Computed values

PBEsol predicts that ThNF [R-3m] (+1.5% biaxial strain in the (0001) plane) has an energy relative to the unstrained cell of 5.916 meV/atom and a mean in-plane stress, positive in tension of 4.019 GPa.
PBEsol predicts that TiV2Ga4 [I4/mmm, #139] has a density of states within about 0.2 eV of the Fermi level of 0.389 states/eV per atom, a shear modulus (Hill average) of 96.79 GPa, a Young's modulus (Hill average) of 237.5 GPa, an elastic constant C11 of 251.5 GPa, an elastic constant C12 of 123.5 GPa and an elastic constant C13 of 75.28 GPa.
r²SCAN gives ordered Si0.5Ge0.5 [Imm2, #44] (-1.6% biaxial strain in the (001) plane) a calculated smallest direct gap of 0.711 eV.
WC gives Li2ZnAsS4 [I-42m, #121] (remark: doubtful: it includes the strain energy of another functional's geometry) a formation energy of -0.7 eV/atom.
WC gives CdZn3S3Se [Pmm2, #25] a hole mass (harmonic mean over directions) of 0.350 m_e, a shear modulus (Hill average) of 24.71 GPa, a Young's modulus (Hill average) of 67.14 GPa, a Poisson's ratio (Hill average) of 0.358 and a longitudinal speed of sound in a polycrystal of 4.864 km/s.
HSE12s gives h-BN [P63/mmc, #194] (+3.6% shear strain between [11-20] and [0001]) a calculated smallest direct gap of 6.085 eV. Experiment gives BN (hexagonal layered, P63/mmc) a smallest direct gap of 6.36 eV (film, 300 K, photocurrent excitation spectroscopy).
r²SCAN gives Ti3NbIn2 [P4/mmm, #123] (at 10 GPa) a volume of 17 Å³/atom.
PBEsol gives YOs2GeAs [I4mm, #107] a density of states within about 0.2 eV of the Fermi level of 0.402 states/eV per atom, a shear modulus (Hill average) of 77.90 GPa, a Young's modulus (Hill average) of 202.5 GPa, an elastic constant C11 of 275.9 GPa, an elastic constant C12 of 109.3 GPa and an elastic constant C13 of 120.9 GPa.
PBEsol gives MgCdSTe [R3m, #160] a bulk modulus of 45 GPa.
PBEsol predicts that Mg2AsSbO6 [R-3, #148] has an elastic constant C13 of 80.60 GPa, an elastic constant C33 of 187.3 GPa, an elastic constant C44 of 64.27 GPa, a Poisson's ratio (Hill average) of 0.270, a longitudinal speed of sound in a polycrystal of 7.037 km/s and a transverse speed of sound in a polycrystal of 3.948 km/s.
HSE06 gives RuAsTe [P21/c] (+3.6% shear strain between [100] and [010]) a lowest optical phonon at the zone centre (negative if imaginary) of 103.4 cm⁻¹.
PET-MAD-S 1.6 (machine-learned potential) gives Ga6Si5 [R-3c] an elastic constant C44 of 48.06 GPa, a Poisson's ratio (Hill average) of 0.244, a longitudinal speed of sound in a polycrystal of 5.626 km/s, a transverse speed of sound in a polycrystal of 3.272 km/s and an elastic Debye temperature of 405.6 K.
r²SCAN predicts that MoPt3Zn2 [P4/mmm] (remark: without LO-TO splitting) has a highest zone-center phonon of 227 cm-1.
r²SCAN+SOC gives La2Ru2GeSi [P4mm, #99] (at 4 GPa) a calculated band gap of 0.0 eV.
r²SCAN+SOC predicts that TaNb2N3 [P31m] has a density of states within about 0.4 eV of the Fermi level of 0.295 states/eV per atom.
PBEsol+SOC gives ZnCd2STe2 [P3m1] a formation energy of -0.4 eV/atom.
PET-MAD-S 1.6 (machine-learned potential) predicts that chalcopyrite CuTlTe2 has a lowest optical phonon at the zone centre (negative if imaginary) of 44.91 cm⁻¹.
rVV10 predicts that Cu2CrS4 [I-42m] (at 4 GPa) has a volume of 18 Å³/atom.
PBEsol gives VCu7 [Fm-3m, #225] (remark: without LO-TO splitting) a highest zone-center phonon of 285 cm-1.
PBEsol+DMFT gives Sc2MnNi2Sn [P-3m1, #164] (on the lattice of Sc2MnRu2Sn) a largest lasting moment of a d shell in the paramagnet of 3.452 μB and a largest instantaneous moment of a d shell of 3.604 μB.
r²SCAN predicts that Ag2InGaSe4 [I-42m] (remark: without LO-TO splitting) has a highest zone-center phonon of 249 cm-1.
r²SCAN predicts that Sc2ZnAl [Pmma] has a formation energy of -0.5 eV/atom.
PBEsol gives GaNbO4 [I-4] (+2% uniaxial strain along [110], other dimensions held) (remark: without LO-TO splitting) a highest zone-center phonon of 984 cm-1.
PET-OMat-S (machine-learned potential) gives SrBi2S4 [Cmcm, #63] a lowest optical phonon at the zone centre (negative if imaginary) of -45.52 cm⁻¹.
BEEF-vdW predicts that PdPt5 [C2/m] has a formation energy of 0.0 eV/atom.
PET-OMat-S (machine-learned potential) predicts that Ta3MoCo2 [Fmm2, #42] has a lowest optical phonon at the zone centre (negative if imaginary) of 103.3 cm⁻¹.
PBEsol predicts that LuCoBN [P4/nmm, #129] has a lowest optical phonon at the zone centre (negative if imaginary) of 112.5 cm⁻¹, a resistivity from phonons at 300 K (in the basal plane) of 11.87 μΩ cm, a resistivity from phonons at 300 K (along c) of 13.22 μΩ cm, an electron-phonon coupling constant λ of 0.116 and an electrons' mean free path at 300 K of 22.08 nm.
PBEsol predicts that Al4PAsSb2 [P3m1, #156] has a bulk modulus of 63 GPa.
LDA gives GaAlB3N5 [R3m] an electron effective mass of 0.45 m_e.
r²SCAN-L gives Rh2Sn3Pb [Fmm2, #42] (at 12 GPa) a volume of 19 Å³/atom.
HISS predicts that MgZnSn2As4 [I-4, #82] has an electron effective mass of 0.08 m_e.
optB88-vdW predicts that Rb2TaNbS6 [Imm2, #44] has a hole mass (harmonic mean over directions) of 0.911 m_e.